Calculated properties

Crystal  Symmetry  Case  measured  Functional  Remark  Result
Sn2TiZr  Pmn21  As_Sn (10-fold site), 1 in every 16 substituted  -  DFT (r2SCAN)  -  electronic DOS in a window of about ±0.4 eV centered on the Fermi energy 0.518 states/eV per atom
AlGa3Sb4  Amm2  -  -  PET-MAD-S 1.6 (machine-learned potential)  -  atomic volume 29.1 A^3/atom
SnGe3S5Se3  Cm  -  -  DFT (PBEsol)  -  formation enthalpy -0.24 eV per atom
W3S5Se  -  two-dimensional crystal  -  hybrid DFT (HSE06)  doubtful  CBM depth below vacuum 3.40 eV
CrSr2O4Cl  Pbcm  C_i^{0}, 32-atom simulation cell  -  DFT (PBEsol)  -  cell spin magnetic moment 6 Bohr magnetons; maximum spin magnetic moment on a single atom 1.337 Bohr magnetons
(010)-oriented Zn2Cd2Se3Te surface  Cm  8.4 Å thick  -  PBE0@PBE  -  CBM depth below vacuum 3.34 eV
MnPdTe2  P-3m1  -  -  MACE-MPA-0 (machine-learned potential)  -  Hill-averaged shear modulus G_H 12.53 GPa; modulus of elasticity (Hill average) 34.54 GPa; elastic modulus C11 65.96 GPa; elastic modulus C12 41.22 GPa; elastic modulus C13 34.99 GPa; elastic modulus C33 71.98 GPa
4Hb-TaSe2  -  two-dimensional crystal, 1 monolayer  -  optB86b-vdW  doubtful: it includes the strain energy of another functional's geometry  formation enthalpy -0.70 eV per atom
ZnMgTe2  R3m  Al_Zn (site 1 of 2), 1 in every 8 substituted  -  DFT (PBEsol)  -  ΔE_sub 1.04 eV
TiO2  Pnma  -  TiO2 (P42/mnm): volume 10.40 Å³/atom (diffraction)  DFT (PBEsol)  -  atomic volume 16.5 A^3/atom
KSnP  P63mc  neutral P vacancy, 24-atom cell  -  DFT (r2SCAN)  -  average outward relaxation of the first-neighbor shell around the defect 0.158 Å; max. displacement of host atoms 0.178 Å
(11-20)-oriented Ga2InSb3 surface  P3m1  4.4 Å thick  -  PET-OMat-S (machine-learned potential)  -  surface energy γ 0.33 J/m^2
AlGa5P2NAs3  Pm  -  -  GFN1-xTB (tight binding)  -  atomic volume 21.1 A^3/atom
AlInScN3  P3m1  V_Sc^{0}, 24-atom host supercell, chemical potentials taken from the elemental phases  -  DFT (PBEsol)  -  defect formation energy 8.91 eV
(11-20)-oriented GaScN2 surface  P3m1  6.7 Å thick  -  PET-OMAD-S+D3(BJ) (machine-learned potential)  -  surface energy γ 1.84 J/m^2
4H-SnS2  -  two-dimensional crystal, 2 monolayers  SnS2 (P-3m1): ionisation energy 6.44 eV (single crystal, 300 K, slight surface contamination, possible band bending, XPS)  DFT (LDA)  -  E_vac − E_VBM 7.11 eV
CaGeSi  R3m  -  -  DFT (r2SCAN)  -  atomic volume 23.1 A^3/atom
PtZrS2Se2  Pm  two-dimensional crystal, 1 monolayer  -  LDA (VWN)  -  calculated E_g 0.59 eV
In2AsP  P-4m2  -  -  DFT (r2SCAN)  -  atomic volume 27.1 A^3/atom
Ge7Si5  R3  -  -  DFT (LDA)  doubtful: it includes the strain energy of another functional's geometry  formation enthalpy 0.03 eV per atom
L12 PtAu3  Pm-3m  (111) surface, 7.0 Å film  -  DFT (PBE)  doubtful: the k-mesh, or the interpolation on it, may be too coarse  electronic DOS in a window of about ±0.2 eV centered on the Fermi energy 0.347 states/eV per atom
2H epsilon-GaSe  -  -  formation enthalpy -159 kJ/mol, or -0.824 eV/atom (298 K)  PBE+D3(BJ)  -  formation enthalpy -0.56 eV per atom
Pt2TiSe6  P-3m1  As_Se (site 1 of 3), 1 in every 24 substituted  -  DFT (PBE)  -  electronic DOS in a window of about ±0.4 eV centered on the Fermi energy 0.316 states/eV per atom
(100)-oriented PtCoSi2 surface  Pmn21  8.6 Å thick  -  DFT (r2SCAN)  doubtful: it includes the strain energy of another functional's geometry  surface energy γ 2.14 J/m^2